Computed values

crystal  space group  system  theory  calculated energy gap [eV]  measured
YScIrZn  F-43m, #216  -  HSE06  0.00  -
CoCuAl  I4mm, #107  -2.4% strain applied along the [110] axis  HSE06  0.00  -
ordered Ba0.5Ca0.5Y2O4  F-43m, #216  -  LDA  3.60  -
Al4P3N  P-43m, #215  -  DSH  1.41  -
NaHS  I4/m  +2.4% biaxial strain in the (001) plane  evGW0@r2SCAN  5.35  -
SnHfS2Se2  C2, #5  -  HSE06  1.12  -
ordered GaP0.6As0.4  Imm2, #44  -  HSE06  2.07  GaP0.6As0.4 (alloy, F-43m): band gap 2.1 eV (300 K)
ordered Ga0.5Al0.5Se  P-6m2, #187  fixed GaAlTe2 cell  r2SCAN+D3(BJ)  0.51  -